Simulation summary

| Compound | Space group | Case | Functional | Volume [Å³ per atom] | expt. |
|---|---|---|---|---|---|
| orthorhombic ordered Ga0.5Al0.5N | Pmn2_1, No. 31 | - | PBEsol+D3 | 11.1 | - |
| wurtzite ZnTe | P63mc | - | Stillinger-Weber (force field) | 28.4 | volume = 27.59 Å³/atom (diffraction) |
| rhombohedral AgCrSeTe | R3m, No. 160 | at 4 GPa | CHGNet 0.3.0 (machine-learned potential) | 24.0 | - |
| Ga2Al2PAs3 | P-4m2 | - | r2SCAN meta-GGA | 22.2 | - |